Simulation summary

Within DFT (PBE), Hf_Zr (site 4 of 4) in ordered ZrAs1.5P0.5 [Pm] (dopant: Hf, 12.5%) is found to have a unit-cell edge length a of 6.770 angstrom, a b of 3.666 angstrom, a unit-cell parameter c of 9.033 angstrom, a mean dopant-site bond length (CN = 9) of 2.827 angstrom and a volumetric strain based on volume per atom of -0.197 %.
Within DFT (r2SCAN), B_N in rock-salt titanium nitride (1 of 16 replaced) is found to have a substitution energy E_sub of 2.61 eV.
Zn_Al in YAlO3 (yttrium orthoaluminate) [R32] (1 of 8 replaced) was studied in DFT (r2SCAN), where its unit-cell edge length a equals 5.365 angstrom, its unit-cell parameter c equals 13.91 angstrom, its mean dopant-site bond length (CN = 6) equals 2.199 angstrom and its volumetric strain based on volume per atom equals 1.643 %.
Within DFT (PBEsol), the (110) surface of CoCuAl [F-43m] (3.9 Å film) is found to have a net magnetization of 0.35 μB/atom.
As measured, Bi (R-3m) has a work function of 4.17 eV (mean of literature values, contact potential). Within DFT (PBE), the (11-20) surface of rhombohedral Bi [R-3m] (13.7 Å film) is found to have a work function φ of 4.03 eV.
Bi_Te (site 1 of 2) in ordered WS0.75Se0.75Te0.5 [P3m1] (1 of 6 replaced) was studied in r2SCAN+D3(BJ), where its unit-cell edge length a equals 3.291 angstrom, its unit-cell parameter c equals 26.41 angstrom, its mean dopant-site bond length (CN = 3) equals 2.894 angstrom and its volumetric strain based on volume per atom equals 0.042 %.
Within DFT (PBEsol), the (100) surface of tetragonal LaOCl [P4/nmm] (10.2 Å film) is found to have an electron affinity χ of 1.52 eV.
Within DFT (PBE), Sn substituting for Si (site 3 of 6) in Si6CGe5 [Cm] (1 in 18) is found to have a density of states within about 0.4 eV of the Fermi energy of 0.093 states/eV per atom.
Within hybrid DFT (HSE06), a sheet of TeCrO6 [Pm] (1 layer) is found to have a theoretical E_gap of 2.62 eV.
Within DFT (PBEsol), S_C (next to 5 Ta and 1 Ti) in Ta3TiC4 [C2/m] (dopant: S, 25%) is found to have a density of states within about 0.4 eV of the Fermi energy of 0.404 states/eV per atom.
Va_Zr^0 in Hf2ZrC2N [P3m1] (24-atom supercell at +2.4% equibiaxial strain parallel to (0001), pure elements as reservoirs) was studied in DFT (PBEsol) (remark: doubtful: it includes the strain energy of another functional's geometry), where its E_form equals 7.27 eV.
The (11-20) surface of Ag2BrI [R3m] (8.9 Å film) was studied in RPBE+D3 (remark: doubtful: it includes the strain energy of another functional's geometry), where its surface formation energy equals 0.15 J/m².
Within PET-MAD-S 1.6 (machine-learned potential), F_i^0 in germanium-III (24-atom supercell, elemental reference states) is found to have an E_form of -2.30 eV.
Within DFT (PBEsol), Sb_Te in wurtzite magnesium telluride [P63mc] (1 of 18 replaced) is found to have a total spin moment per cell of 0.998 μB and a maximum local spin moment of 0.219 μB.
Within PBE+D3(BJ), P_S (site 1 of 3) in WReS3Se [P3m1] (dopant: P, 8.33%) is found to have a density of states within about 0.4 eV of the Fermi energy of 0.214 states/eV per atom.
SnSi2CGe2 [I-4m2] was studied in WC (remark: doubtful: it includes the strain energy of another functional's geometry), where its formation enthalpy equals 0.41 eV per atom.
ordered Cs0.5Rb0.5Br [P4/mmm] was studied in DFT (PBE), where its arithmetic mean of the Voigt and Reuss shear moduli equals 6.47 GPa, its E_VRH equals 16.64 GPa, its elastic constant C11 equals 29.34 GPa, its elastic constant C12 equals 4.58 GPa, its elastic constant C13 equals 4.84 GPa and its elastic constant C33 equals 29.78 GPa.
CuAu-type NiPt (110) (13.3 Å slab) was studied in DFT (PBEsol), where its work function φ equals 5.43 eV.
Within DFT (PBE), YScPt2Bi2 [P-4m2] (remark: doubtful: it includes the strain energy of another functional's geometry) is found to have an YPtBi–ScPtBi mixing energy (F-43m endmembers as reference) of 8.254 meV per atom.
Within DFT (PBE), C_N (next to 1 In, 4 Sc and 1 Y) in Y2Sc2InN5 [I4/mmm] (dopant: C, 4%) (remark: doubtful: the moment doesn't fit the electron count, so bands are partly filled on this k-mesh) is found to have a total spin moment per cell of 0.556 μB and a maximum local spin moment of 0.188 μB.
Li2AgAl [F-43m] was studied in DFT (PBEsol), where its formation enthalpy equals -0.25 eV per atom.
FeAg [P4/mmm] was studied in DFT-LDA (remark: doubtful: it includes the strain energy of another functional's geometry), where its ΔE_mix vs. Fm-3m Ag and Fm-3m Fe equals 496.7 meV per atom.
The (010) surface of VMoH [Cm] (7.9 Å film) was studied in DFT (r2SCAN), where its theoretical E_gap equals 0.00 eV.
The (11-20) surface of CSi3 [R3m] (9.9 Å film) was studied in DFT (r2SCAN), where its density of states within about 0.2 eV of the Fermi energy equals 0.256 states/eV per atom.
Va_O^0 (next to 2 Sn and 1 Zr) in ZrSn2GeO8 [I-4] (24-atom supercell, elemental reference states) was studied in MACE-MPA-0+D3(BJ) (machine-learned potential), where its E_form equals 3.55 eV.
An atomically thin sheet of InBr (indium(I) bromide) [Cmcm] (3-layer) was studied in DFT-LDA, where its cleaving energy equals 0.38 J/m².
The (11-20) surface of LiBSe2 [P3m1] (8.8 Å film) was studied in DFT-LDA, where its surface formation energy equals -0.21 J/m².
Within DFT-LDA, ordered ZnS0.5Se0.5 (11-20) [P3m1] (3.8 Å slab) is found to have an electron affinity χ of 3.40 eV.
When BiI3 (R-3) is measured, the electronic permittivity is 7.1 (in the basal plane), the refractive index is 3.13 (single crystal, at 1000 nm) and the size of the birefringence is 0.22 (single crystal, at 1200 nm, 295 K, uniaxial negative). Within PBE+D3(BJ), rhombohedral bismuth triiodide [R-3] is found to have a direction-averaged optical dielectric constant of 6.812, a n_avg (long-wavelength limit, mean over directions) of 2.610 and a linear birefringence (e-ray index minus o-ray index) of -0.256.
Va_F^0 in Rb2SnF6 (rubidium hexafluorostannate) [P-3] (27-atom supercell, elemental reference states) was studied in DFT (PBE), where its E_form equals 4.51 eV.
CsCl-type LiAg (110) [Pm-3m] (6.7 Å slab) was studied in r2SCAN+D3(BJ), where its density of states within about 0.2 eV of the Fermi energy equals 0.280 states/eV per atom.
Si_B in RbMgBO3 [P63/mmc] (1 of 6 replaced) was studied in PET-OMat-S (machine-learned potential), where its substitution energy E_sub equals 1.39 eV.